triclinic Mn₁₂O₇F₁₇ (space group P1, #1) by r2SCAN+U shifted to the HSE06 gap => refractive index extrapolated to infinite wavelength 2.24, high-frequency relative permittivity 5.02, optical constant n at 589 nm 2.18, optical birefringence (λ → ∞) 1.013, birefringence at 589 nm 1.074, direct absorption onset at α = 1 μm⁻¹ 1.34 eV
monoclinic KNa₄BiO₅ (space group C2/m, #12) by r2SCAN shifted to the HSE06 gap => refractive index extrapolated to infinite wavelength 1.83, high-frequency relative permittivity 3.37, optical constant n at 589 nm 1.96, optical birefringence (λ → ∞) 0.047, birefringence at 589 nm 0.049, direct absorption onset at α = 1 μm⁻¹ 2.55 eV
rhombohedral Tl₂AtBr (space group R3̄m, #166) by r2SCAN+rVV10 shifted to the HSE06 gap => refractive index extrapolated to infinite wavelength 2.43, high-frequency relative permittivity 5.91, optical constant n at 589 nm 2.67, optical birefringence (λ → ∞) 0.012, birefringence at 589 nm 0.006, direct absorption onset at α = 1 μm⁻¹ 2.38 eV
monoclinic K₂Cr₃O₁₀ (space group P2₁/c, #14) by r2SCAN shifted to the HSE06 gap => refractive index extrapolated to infinite wavelength 1.95, high-frequency relative permittivity 3.81, optical constant n at 589 nm 2.03, optical birefringence (λ → ∞) 0.075, birefringence at 589 nm 0.082, Abbe coefficient 16
triclinic C₁₈H₃₀Cl₂O₂P₂PtS₂ (space group P1̄, #2) by r2SCAN+rVV10 shifted to the HSE06 gap => refractive index extrapolated to infinite wavelength 1.82, high-frequency relative permittivity 3.32, optical constant n at 589 nm 1.87, optical birefringence (λ → ∞) 0.200, birefringence at 589 nm 0.242, Abbe coefficient 22
monoclinic GeN₄H₁₀F₆ (space group P2₁/c, #14) by r2SCAN+rVV10 shifted to the HSE06 gap => refractive index extrapolated to infinite wavelength 1.49, high-frequency relative permittivity 2.22, optical constant n at 589 nm 1.50, optical birefringence (λ → ∞) 0.008, birefringence at 589 nm 0.009, Abbe coefficient 98; vs observed: GeN4H10F6 (phase not stated): refractive index 1.46 (at 589 nm, middle principal value)
tetragonal MgAu₂O₄ (space group I4₁/a, #88) by r2SCAN shifted to the HSE06 gap => refractive index extrapolated to infinite wavelength 2.52, high-frequency relative permittivity 6.37, optical constant n at 589 nm 2.67, optical birefringence (λ → ∞) 0.166, birefringence at 589 nm 0.186, Abbe coefficient 13
orthorhombic BaSmAgS₃ (space group Cmcm, #63) by r2SCAN+rVV10 shifted to the HSE06 gap => refractive index extrapolated to infinite wavelength 2.44, high-frequency relative permittivity 5.95, optical constant n at 589 nm 2.58, optical birefringence (λ → ∞) 0.066, birefringence at 589 nm 0.082, direct absorption onset at α = 1 μm⁻¹ 2.89 eV
monoclinic K₂NiZr₂F₁₂·6H₂O (space group P2₁/c, #14) by r2SCAN+U shifted to the HSE06 gap => refractive index extrapolated to infinite wavelength 1.47, high-frequency relative permittivity 2.16, optical constant n at 589 nm 1.48, optical birefringence (λ → ∞) 0.019, birefringence at 589 nm 0.020, Abbe coefficient 79
rhombohedral Pu₂SeF₄ (space group R3̄m, #166) by r2SCAN shifted to the HSE06 gap => refractive index extrapolated to infinite wavelength 2.07, high-frequency relative permittivity 4.29, optical constant n at 589 nm 2.17, optical birefringence (λ → ∞) 0.027, birefringence at 589 nm 0.029, direct absorption onset at α = 1 μm⁻¹ 2.33 eV
triclinic C₁₄H₁₁N₃O₂S (space group P1̄, #2) by r2SCAN+rVV10 shifted to the HSE06 gap => refractive index extrapolated to infinite wavelength 1.87, high-frequency relative permittivity 3.50, optical constant n at 589 nm 1.95, optical birefringence (λ → ∞) 0.416, birefringence at 589 nm 0.504, Abbe coefficient 12
triclinic C₆H₁₂CaO₁₄P₂ (space group P1̄, #2) by r2SCAN+rVV10 shifted to the HSE06 gap => refractive index extrapolated to infinite wavelength 1.61, high-frequency relative permittivity 2.61, optical constant n at 589 nm 1.64, optical birefringence (λ → ∞) 0.236, birefringence at 589 nm 0.265, Abbe coefficient 37
monoclinic Cs₂(O₂)Br (space group C2/m, #12) by r2SCAN+rVV10 shifted to the HSE06 gap => refractive index extrapolated to infinite wavelength 1.57, high-frequency relative permittivity 2.48, optical constant n at 589 nm 1.59, optical birefringence (λ → ∞) 0.078, birefringence at 589 nm 0.083, direct absorption onset at α = 1 μm⁻¹ 4.25 eV
tetragonal Nb₂Rh₂GaSb (space group I4̄2d, #122) by r2SCAN shifted to the HSE06 gap => refractive index extrapolated to infinite wavelength 4.43, high-frequency relative permittivity 19.6, optical constant n at 589 nm 6.18, optical birefringence (λ → ∞) 0.000, birefringence at 589 nm 0.227, direct absorption onset at α = 1 μm⁻¹ 1.25 eV
Fr2KGa3F12 (space group R-3m) by r2SCAN shifted to the HSE06 gap => refractive index extrapolated to infinite wavelength 1.48, high-frequency relative permittivity 2.18, optical constant n at 589 nm 1.48, optical birefringence (λ → ∞) 0.009, birefringence at 589 nm 0.010, Abbe coefficient 94
tetragonal GeS₂ (space group I4̄2d, #122) by r2SCAN shifted to the HSE06 gap => refractive index extrapolated to infinite wavelength 2.34, high-frequency relative permittivity 5.49, optical constant n at 589 nm 2.46, optical birefringence (λ → ∞) 0.082, birefringence at 589 nm 0.081, Abbe coefficient 16; vs observed: GeS2 (amorphous): refractive index 2.2 (at 589 nm)
alpha-HC(NH₂)₂SnI₃ (space group Amm2, #38) by r2SCAN shifted to the HSE06 gap + spin-orbit coupling => refractive index extrapolated to infinite wavelength 2.57, high-frequency relative permittivity 6.60, optical constant n at 589 nm 2.93, optical birefringence (λ → ∞) 0.109, birefringence at 589 nm 0.124, direct absorption onset at α = 1 μm⁻¹ 0.92 eV; vs observed: HC(NH2)2SnI3 (Amm2): electronic permittivity 8 (film, doped, Drude-Lorentz fit of mid-infrared reflectance near 1710 cm-1)
La2Hf2O7 (space group Cmc21) by r2SCAN shifted to the HSE06 gap => refractive index extrapolated to infinite wavelength 2.00, high-frequency relative permittivity 4.01, optical constant n at 589 nm 2.04, optical birefringence (λ → ∞) 0.024, birefringence at 589 nm 0.026, Abbe coefficient 42
Bi25FeO39 (space group P1) by r2SCAN+U shifted to the HSE06 gap => refractive index extrapolated to infinite wavelength 2.35, high-frequency relative permittivity 5.51, optical constant n at 589 nm 2.45, optical birefringence (λ → ∞) 0.007, birefringence at 589 nm 0.010, Abbe coefficient 17
Fe3OF5 (space group Pm) by r2SCAN+U shifted to the HSE06 gap => refractive index extrapolated to infinite wavelength 1.75, high-frequency relative permittivity 3.07, optical constant n at 589 nm 1.83, optical birefringence (λ → ∞) 0.137, birefringence at 589 nm 0.244, direct absorption onset at α = 1 μm⁻¹ 2.58 eV
monoclinic Y₂MnFeO₆ (space group P2₁/c, #14) by r2SCAN+U shifted to the HSE06 gap => refractive index extrapolated to infinite wavelength 2.20, high-frequency relative permittivity 4.82, optical constant n at 589 nm 2.32, optical birefringence (λ → ∞) 0.082, birefringence at 589 nm 0.117, direct absorption onset at α = 1 μm⁻¹ 2.65 eV
monoclinic Sr₃Pd₂O₆ (space group C2/c, #15) by r2SCAN shifted to the HSE06 gap => refractive index extrapolated to infinite wavelength 2.22, high-frequency relative permittivity 4.92, optical constant n at 589 nm 2.32, optical birefringence (λ → ∞) 0.174, birefringence at 589 nm 0.205, Abbe coefficient 14
monoclinic BaWF₆ (space group C2/m, #12) by r2SCAN+U shifted to the HSE06 gap => refractive index extrapolated to infinite wavelength 1.60, high-frequency relative permittivity 2.55, optical constant n at 589 nm 1.62, optical birefringence (λ → ∞) 0.051, birefringence at 589 nm 0.058, direct absorption onset at α = 1 μm⁻¹ 5.54 eV
orthorhombic Ca₃PdP₂ (space group Pnma, #62) by r2SCAN shifted to the HSE06 gap => refractive index extrapolated to infinite wavelength 3.27, high-frequency relative permittivity 10.7, optical constant n at 589 nm 3.64, optical birefringence (λ → ∞) 0.196, birefringence at 589 nm 0.211, direct absorption onset at α = 1 μm⁻¹ 0.87 eV